crystal; symmetry; system; lab value; method; remark; result
vanadium monoselenide; Fm3̄m; initial space group R3̄m; -; PBEsol; not the ground state; "density 6.095 g/cm³; mean distance to the nearest neighbour 2.606 Å; lattice constant a 5.212 Å; shortest distance from V to another atom 2.606 Å"
ordered PbS₀.₅Se₀.₅; -; free-standing 2D crystal, under an in-plane biaxial strain of +1%; -; PBE; doubtful; hole mass (harmonic mean over directions) 0.249 m_e
Si2CGe; P-4m2; -; -; r²SCAN; -; "lattice constant a 3.456 Å; lattice constant c 5.050 Å; density 3.877 g/cm³; mean distance to the nearest neighbour 2.075 Å"
Pb₃S₂Se; I4/mmm; +1% (001) biaxial strain; -; LDA; doubtful: the gap is so narrow that the bands may be crossed or inverted; calculated smallest direct gap 0.032 eV
AgNaClBr; R3m; -; -; RPBE; without LO-TO splitting; highest zone-center phonon frequency 147 cm-1
rock-salt calcium telluride; Fm3̄m; at 0.5 gigapascals; CaTe (Fm-3m) at ambient pressure: volume = 31.93 Å³/atom (diffraction); PBE; -; volume 32.2 Å³/atom
Fe3Co4PtPd4; Pmm2; -; -; EAM (force field); -; volume 12.9 Å³/atom
TiSi4C5; R3m; -; -; PBEsol; -; calculated smallest direct gap 1.424 eV
cubic BAs; F-43m; -2.4% biaxial strain in the (001) plane; unstrained BAs (F-43m): volume = 13.63 Å³/atom (diffraction); LAK; -; volume 13.5 Å³/atom
Sn₃Ag₂Au; Fmm2; uniaxial [100] strain of -1%; -; PBEsol; -; volume 21.1 Å³/atom
Al₄N₃P; P4̄3m; -; -; PBEsol; -; bulk modulus 155 GPa
ZnMnCdS₃; Imm2; -0.75% (001) biaxial strain; -; PET-OMat-S+D3(BJ) (machine-learned potential); -; "energy relative to the unstrained cell 0.391 meV/atom; mean in-plane stress, positive in tension -0.400 GPa"
PbGeSi₂O₈; C2; -; -; HSE06@PBE; -; calculated smallest direct gap 3.696 eV
RuZrSr₂O₆; P4/mmm; at 8 gigapascals; -; r²SCAN+rVV10; -; spin polarisation near the Fermi level -90.70 %
Ga₂SeTe₂; R3̄m; -; -; LDA; -; density of states within about 0.2 eV of the Fermi level 0.397 states/eV per atom
Nb₈C₃N₅; Pmmm; -; -; PBE; -; longest distance from Nb to its first shell of neighbours 2.280 Å
RuWO₄; Cmmm; -2% (010) biaxial strain; -; PBEsol; -; volume 10.3 Å³/atom
MnHgSi; F4̄3m; -; -; SevenNet-l3i5 (machine-learned potential); not the ground state; lowest optical phonon at the zone centre (negative if imaginary) 125.6 cm⁻¹
Nb8Ni2SnSi; P422; -; -; PBEsol; -; density of states within about 0.4 eV of the Fermi level 0.865 states/eV per atom
ordered YGa₁.₅Al₀.₅N₃; Cm; -; -; r²SCAN; -; hole mass (harmonic mean over directions) 1.257 m_e
hafnium oxysulfide; P2₁3; -; -; PBEsol; -; calculated band gap 2.74 eV
Cu₂₁Cr₂Ti₅; P3̄m1; -; -; PBE; -; formation energy 0.11 eV/atom
Al₂Ga₂SiO₈; C2/m; -0.8% (001) biaxial strain; -; PET-MAD-S 1.6 (machine-learned potential); -; volume 9.8 Å³/atom
pyrargyrite silver thioantimonite; R3c; +2.4% (0001) biaxial strain; -; WC; -; calculated smallest direct gap 0.873 eV